Simulation summary

Q: What does HSE give for a neutral V_S center (site 1 of 4) in Pb4SnS4Se in Cm, #8 (periodic cell with 30 atoms)?
A: The theoretical widest band gap in the vicinity of the Fermi level is 0.698 eV and the theoretical energy gap between occupied and unoccupied states is 0.698 eV.

Q: What does HSE give for a N_O center (site 3 of 7) in La2Zr2GeO9 in C2/m, #12 (1 out of 18)?
A: The theoretical widest band gap in the vicinity of the Fermi level is 2.561 eV, the theoretical energy gap between occupied and unoccupied states is 2.561 eV, the net μ_spin per cell is 1 μ_B and the maximum local spin moment is 0.633 μ_B.

Task: estimate the GGA-PBEsol result for a neutral La interstitial in Sr2LaNbN4 in Pmn21 (32-atom cell).
Answer: theoretical widest band gap in the vicinity of the Fermi level 1.417 eV and theoretical energy gap between occupied and unoccupied states 0.000 eV

Task: estimate the r2SCAN+rVV10 result for an I_Se center (3-fold site) in gamma-Sr2GeSe4 (1 out of 16).
Answer: theoretical widest band gap in the vicinity of the Fermi level 1.182 eV and theoretical energy gap between occupied and unoccupied states 0.424 eV
In experiments on undoped Sr2GeSe4 (Ama2), the band gap is 2.0 eV (optical).

Q: What does HSE give for a Sn_Mg center (12-fold site) in MgB7 in C2/m, #12 (1 out of 8)?
A: The theoretical widest band gap in the vicinity of the Fermi level is 1.315 eV and the theoretical energy gap between occupied and unoccupied states is 0.000 eV.
When undoped MgB7 (Imma) is measured, the band gap is 1.9 eV (single crystal, UV-vis spectroscopy).

Q: What does HSE give for Al2CS in P-4m2, #115?
A: The theoretical widest band gap in the vicinity of the Fermi level is 1.192 eV and the theoretical energy gap between occupied and unoccupied states is 1.192 eV.

Task: estimate the HISS result for As substituting for P (3-fold site) in Mg2LaZnP3 in P63/mmc (1 in 18).
Answer: theoretical widest band gap in the vicinity of the Fermi level 1.341 eV and theoretical energy gap between occupied and unoccupied states 1.341 eV

Task: estimate the GGA-PBEsol result for Ba2ScAuO6 in Fm-3m.
Answer: theoretical widest band gap in the vicinity of the Fermi level 1.422 eV and theoretical energy gap between occupied and unoccupied states 1.422 eV

Q: What does HSE give for a Zn_Ga center (site 1 of 2) in ordered Ga0.75Al0.25Sb in P-4m2, #115 (1 out of 12)?
A: The theoretical widest band gap in the vicinity of the Fermi level is 0.925 eV and the theoretical energy gap between occupied and unoccupied states is 0.000 eV.

Q: What does B1WC give for an Al_In center (next to 2 S and 2 Se) in AgIn5S4Se4 in P-42m, #111 (1 out of 10)?
A: The theoretical widest band gap in the vicinity of the Fermi level is 1.198 eV and the theoretical energy gap between occupied and unoccupied states is 1.198 eV.

Q: What does HSE give for ordered Mg0.5Zn0.5Se in Cm, #8 ((10-10) biaxial strain ε = +0.8% (a {211} plane of the underlying cubic structure))?
A: The theoretical widest band gap in the vicinity of the Fermi level is 2.706 eV and the theoretical energy gap between occupied and unoccupied states is 2.706 eV.

Task: estimate the OFR2 result for a neutral S vacancy (site 2 of 4) in Cd7HgS4Se4 in P1 (32-atom cell).
Answer: theoretical widest band gap in the vicinity of the Fermi level 1.330 eV and theoretical energy gap between occupied and unoccupied states 1.330 eV

Q: What does r2SCANh give for a W_Mo center (4-fold site) in Ag2Mo2O7 in P-1, #2 (1 out of 8) (remark: doubtful: the cell isn't fully relaxed)?
A: The theoretical widest band gap in the vicinity of the Fermi level is 2.762 eV and the theoretical energy gap between occupied and unoccupied states is 2.762 eV.
Experimentally, undoped Ag2Mo2O7 (P-1) has a band gap of 2.63 eV (diffuse reflectance).

Q: What does HSE give for a neutral V_Li center (site 1 of 4) in Li4CuCl5 in R3m, #160 (periodic cell with 40 atoms) (remark: doubtful: a missing or small moment may come from starting with too little spin, or none)?
A: The theoretical widest band gap in the vicinity of the Fermi level is 4.218 eV, the theoretical energy gap between occupied and unoccupied states is 0.000 eV, the net μ_spin per cell is 0.000 μ_B and the maximum local spin moment is 0.000 μ_B.

Task: estimate the B3LYP result for scheelite-type YVO4 in I41/a.
Answer: theoretical widest band gap in the vicinity of the Fermi level 4.852 eV and theoretical energy gap between occupied and unoccupied states 4.852 eV
Experimentally, YVO4 (I41/amd) has a band gap of 3.7 eV (phosphor host, Eu activated).

Task: estimate the HSE result for a vanadium atom occupying a zinc lattice site in ZnTe in F-43m, #216 (V doping level: 25%) (remark: doubtful).
Answer: theoretical widest band gap in the vicinity of the Fermi level 0.853 eV and theoretical energy gap between occupied and unoccupied states 0.853 eV
As measured, undoped ZnTe (F-43m) has a band gap of 2.26 eV (298 K).

Task: estimate the HSE result for a Sb_P center in FrNa2P in Pmmn, #59 (1 out of 8).
Answer: theoretical widest band gap in the vicinity of the Fermi level 0.642 eV and theoretical energy gap between occupied and unoccupied states 0.642 eV

Q: What does r2SCANh give for a Hg_Cd center (site 2 of 2) in Cd2GeSiP4 in I-4, #82 (1 out of 10)?
A: The theoretical widest band gap in the vicinity of the Fermi level is 2.085 eV and the theoretical energy gap between occupied and unoccupied states is 2.085 eV.

Task: estimate the GGA-PBEsol result for an I_Br center in CsBrF6 in R-3m, #166 (1 out of 4).
Answer: theoretical widest band gap in the vicinity of the Fermi level 3.338 eV and theoretical energy gap between occupied and unoccupied states 3.338 eV

Task: estimate the LC-ωPBE result for gurimite (Ba3V2O8).
Answer: theoretical widest band gap in the vicinity of the Fermi level 11.14 eV and theoretical energy gap between occupied and unoccupied states 11.14 eV
Experiment gives it a band gap of 3.8 eV (powder, diffuse reflectance).

Task: estimate the HSE06+D3(BJ) result for a neutral S_Se center (site 2 of 4) in Sn4S3Se4Te in Pm, #6 (periodic cell with 24 atoms).
Answer: theoretical widest band gap in the vicinity of the Fermi level 0.336 eV and theoretical energy gap between occupied and unoccupied states 0.336 eV

Q: What does SCAN give for ordered In0.875Al0.125N in P3m1, #156?
A: The theoretical widest band gap in the vicinity of the Fermi level is 0.208 eV and the theoretical energy gap between occupied and unoccupied states is 0.208 eV.

Task: estimate the r²SCAN result for a Ti_Mg center (site 2 of 2) in beta-MgMoO4 (1 out of 4).
Answer: theoretical widest band gap in the vicinity of the Fermi level 3.002 eV and theoretical energy gap between occupied and unoccupied states 0.277 eV
Measurements on undoped MgMoO4 (C2/m) find a band gap of 4.97 eV (single crystal, optical absorption edge).

Q: What does HSE03 give for K2CrOF5 in C2/c, #15?
A: The theoretical widest band gap in the vicinity of the Fermi level is 3.644 eV, the theoretical energy gap between occupied and unoccupied states is 3.644 eV and the maximum local spin moment is 1.035 μ_B.